At the GGA-PBEsol level, NbMoCN (space group P3m1) shows a formation energy per atom of -0.65 eV per atom.

At the PBE+D3(BJ) level, monoclinic Mo₂S₃Se (space group Cm, #8) shows a formation energy per atom of -0.93 eV per atom.

According to GGA-PBEsol, monoclinic copper indium sulfide (CuInS₂) (space group C2/m, #12) (remark: doubtful: it includes the strain energy of another functional's geometry) has a formation energy per atom of -0.37 eV per atom. When CuInS2 (I-42d) is measured, the formation enthalpy is -222 kJ/mol (give or take 0.034, from 902 to 1,110 K, by Knudsen-cell mass spectrometry).

At the r²SCAN level, tetragonal strontium nickel arsenide (SrNi₂As₂) (space group P4/nmm, #129) (remark: doubtful: it includes the strain energy of another functional's geometry) shows a formation energy per atom of -0.71 eV per atom.

At the GGA-PBEsol level, orthorhombic Fe₂PtNi₉ intermetallic (space group Cmmm, #65) shows a formation energy per atom of -0.06 eV per atom.

At the GGA-PBEsol level, trigonal hafnium zirconium oxide (HfZr₂O₆) (space group P3̄m1, #164) shows a formation energy per atom of -3.55 eV per atom.

At the GGA-PBEsol level, rock-salt AgBr (space group Fm-3m) shows a formation energy per atom of -0.39 eV per atom. As measured, AgBr (Fm-3m) has a formation enthalpy of -100.4 kJ/mol (bromargyrite, 298 K).

According to LDA, orthorhombic PtAg₆CuAl₈ intermetallic (space group Pmmm, #47) has a formation energy per atom of -0.18 eV per atom.

According to LDA, tetragonal TaWCo₆ intermetallic (space group P4/mmm, #123) (remark: doubtful) has a formation energy per atom of -0.26 eV per atom.

According to GGA-PBE, trigonal Pb₃Zn₃SSe₅ (space group P3m1, #156) (remark: doubtful: it includes the strain energy of another functional's geometry) has a formation energy per atom of -0.51 eV per atom.

According to r²SCAN, tetragonal strontium indium tantalum oxide (Sr₂InTaO₆) (space group P4/mmm, #123) has a formation energy per atom of -2.91 eV per atom.

At the MS2 level, cubic PbTiO₃ (space group Pm3̄m, #221) (started as Pm-3m) shows a formation energy per atom of -2.48 eV per atom. Experiment gives PbTiO3 (P4mm) a formation enthalpy of -1191 kJ/mol, or -2.468 eV/atom (single crystal, 298 K, Knudsen effusion mass spectrometry with DSC heat capacities).

At the PBE+U level, monoclinic lithium chromium titanium oxide (Li₃Cr₃TiO₈) (space group C2/m, #12) shows a formation energy per atom of -2.60 eV per atom.

According to r²SCAN, orthorhombic manganese aluminum carbide (Mn₂AlC₂) (space group Cmmm, #65) (remark: doubtful: it includes the strain energy of another functional's geometry) has a formation energy per atom of 0.51 eV per atom.

At the revTPSS level, SnGe5 (space group I-4m2) shows a formation energy per atom of 0.03 eV per atom.

At the PET-OMAD-S (machine-learned potential) level, Cd4SnSeTe4 (space group R3m) shows a formation energy per atom of -0.31 eV per atom.

According to PET-MAD-S 1.6 (machine-learned potential), Nb4CN3 (space group P-3m1) has a formation energy per atom of -1.18 eV per atom.

At the MS2 level, tetragonal barium niobium titanium oxide (Ba₂NbTiO₆) (space group P4/mmm, #123) (remark: doubtful: it includes the strain energy of another functional's geometry) shows a formation energy per atom of -3.10 eV per atom.

According to GGA-PBEsol, orthorhombic SrCuOS (space group Pmmm, #47) has a formation energy per atom of -1.29 eV per atom.

At the r²SCAN+rVV10 level, tetragonal Ru₆GeSi (space group P4/mmm, #123) (remark: doubtful: it includes the strain energy of another functional's geometry) shows a formation energy per atom of 0.13 eV per atom.

According to LDA, trigonal Pb₄SiC₃ (space group P3m1, #156) (remark: doubtful: it includes the strain energy of another functional's geometry) has a formation energy per atom of 1.30 eV per atom.

At the GGA-PBE level, Ca3Zn2O5 (space group R-3m) shows a formation energy per atom of -2.24 eV per atom.

According to SevenNet-0 (machine-learned potential), cubic magnesium oxide (MgO) (space group Fm3̄m, #225) (remark: doubtful: it includes the strain energy of another functional's geometry) has a formation energy per atom of -2.72 eV per atom. In experiments on it, the formation enthalpy is -143.84 kcal/mol (fcc, 298 K).

According to GGA-PBE, orthorhombic erbium iron silicide (ErFe₄Si₂) (space group Pnnm, #58) has a formation energy per atom of -0.48 eV per atom.

At the SevenNet-0 (machine-learned potential) level, rhombohedral gallium indium oxide (GaIn₃O₆) (space group R3, #146) shows a formation energy per atom of -1.64 eV per atom.

According to GGA-PBE, cubic cesium palladium silver fluoride (Cs₂PdAgF₆) (space group Fm3̄m, #225) has a formation energy per atom of -1.90 eV per atom.

At the GGA-PBE level, tetragonal HgCdSTe (space group P4̄m2, #115) shows a formation energy per atom of -0.33 eV per atom.

According to GGA-PBE, cubic Mo₃Ag intermetallic (space group Pm3̄n, #223) has a formation energy per atom of 0.38 eV per atom.

At the LDA level, monoclinic In₄PAs₃ (space group Cm, #8) shows a formation energy per atom of -0.20 eV per atom.

According to PBE+D3(BJ), B4N3As (space group Imm2) has a formation energy per atom of -0.22 eV per atom.

According to GGA-PBEsol, tetragonal magnesium cadmium selenide (MgCdSe₂) (space group I4̄2d, #122) has a formation energy per atom of -0.88 eV per atom.

According to r²SCAN+rVV10, tetragonal lead hafnium titanium oxide (Pb₂HfTiO₆) (space group P4mm, #99) has a formation energy per atom of -2.71 eV per atom.